Computed values

Crystal & Symmetry & System & experimental value & Method & Remark & Result \\
\hline
NaTmGeO4 & Pnma & - & - & Boltzmann equation in r2SCAN & - & share of the lattice thermal conductivity that is tunnelling between modes at 300 K by the Boltzmann equation in r2SCAN 5.58 %; ratio of the best direction's lattice thermal conductivity to the worst's at 300 K by the Boltzmann equation in r2SCAN 1.53; lattice thermal conductivity in its worst direction at 300 K by the Boltzmann equation in r2SCAN 4.22 W/(m K); mean width of the phonons, as a share of their frequency, at 300 K by the Boltzmann equation in r2SCAN 1.98 %; mean lattice thermal conductivity in r2SCAN at 300 K 5.16 W/(m K) \\
LiInS₂ & No. 33 & - & - & HSE06, on the structure from r2SCAN & - & electronic permittivity in HSE06 4.46 \\
Al₆C₃N₂ & No. 166 & - & - & r2SCAN & - & electronic permittivity by r2SCAN 6.08 \\
thortveitite-type Cd₂V₂O₇ & - & - & Cd2V2O7 (P-1): volume 12.79 Å³/atom (296 K, diffraction) & r2SCAN & - & volume 14.1 Å³/atom \\
FeSi-type ZrSb & - & - & - & r2SCAN+rVV10 & - & formation energy -0.84 eV/atom \\
HfCuGa & No. 194 & - & - & PBEsol, harmonic & - & lowest optical phonon at Γ (negative if imaginary) by PBEsol -106 cm⁻¹; highest phonon at Γ without the LO shift by PBEsol 259 cm⁻¹; lowest phonon among the waves that double the cell (negative if imaginary) by PBEsol -58 cm⁻¹; most imaginary phonon (negative, or 0 if there is none) by PBEsol -106 cm⁻¹; top of the phonon spectrum by PBEsol 268 cm⁻¹ \\
cubic double perovskite Sr₂AlNbO₆ & - & - & - & r2SCAN0 & without LO-TO splitting & highest zone-center phonon 885 cm-1 \\
Ca₅Bi₃O & No. 69 & - & - & HSE06 & - & volume 28.7 Å³/atom \\
BaBi2O6 & P-31m & - & - & r2SCAN & - & calculated Kane energy of the transition across the least direct gap 0.06 eV \\
orthorhombic Ca₂Si(210) & No. 62 & - & - & r2SCAN+rVV10 & - & surface energy 0.92 J/m2 \\
zinc-blende AlAs & F-43m & temperature: 300, mass of: As, mass: 35.6 & - & Boltzmann equation in r2SCAN, with As's mass set to 35.6 & - & share of the lattice thermal conductivity that is tunnelling between modes at 300 K by the Boltzmann equation in r2SCAN, with one element's mass changed 0.40 %; share of the heat-carrying phonons' scattering that is by four-phonon collisions at 300 K by the Boltzmann equation in r2SCAN, with one element's mass changed 9.2 %; free path beyond which half of the heat is carried at 300 K by the Boltzmann equation in r2SCAN, with one element's mass changed 329.9 nm; lattice thermal conductivity along a at 300 K by the Boltzmann equation in r2SCAN, with one element's mass changed 92.10 W/(m K); lattice thermal conductivity along b at 300 K by the Boltzmann equation in r2SCAN, with one element's mass changed 92.10 W/(m K); lattice thermal conductivity along c at 300 K by the Boltzmann equation in r2SCAN, with one element's mass changed 92.10 W/(m K) \\
CrAsO4 & Pnma & (011) surface & - & r2SCAN+U & - & surface energy 1.24 J/m2 \\
SrMg2Bi2 & P-3m1 & - & - & r2SCAN+rVV10 & - & magnetic moment 0.00 μB/atom \\
ScHf3N4 & Pm-3m & - & - & the Boltzmann equation for a metal (on r2SCAN's electron-phonon coupling, with PBEsol's spin-orbit correction) & - & mean free path of electrons at 300 K 6.5 nm; phonon-limited resistivity at 300 K 12.71 μΩ cm; resistivity at 300 K of a square wire 8 nm wide in r2SCAN, with any correction for spin-orbit coupling 20.0 μΩ cm; Drude lifetime of the electrons at 300 K in r2SCAN, with any correction for spin-orbit coupling 6.0 fs; ratio of the highest to the lowest resistivity by direction in r2SCAN, with any correction for spin-orbit coupling 1.00; phonon-limited resistivity at 300 K along the best direction in r2SCAN, with any correction for spin-orbit coupling 12.71 μΩ cm \\
Mn₃Fe₈Si₅ & No. 221 & - & - & r2SCAN & - & density 7.35 g/cm³; energy above competing phases 86 meV/atom; cohesive energy 4.61 eV/atom; states at Fermi level 0.36 per eV per atom \\
YIrGe & No. 62 & - & - & r2SCAN, with independent particles & - & film's extinction coefficient k at 193 nm 1.88; film's refractive index n at 193 nm 1.94; thickness for an optical density of 3 at 193 nm 57 nm \\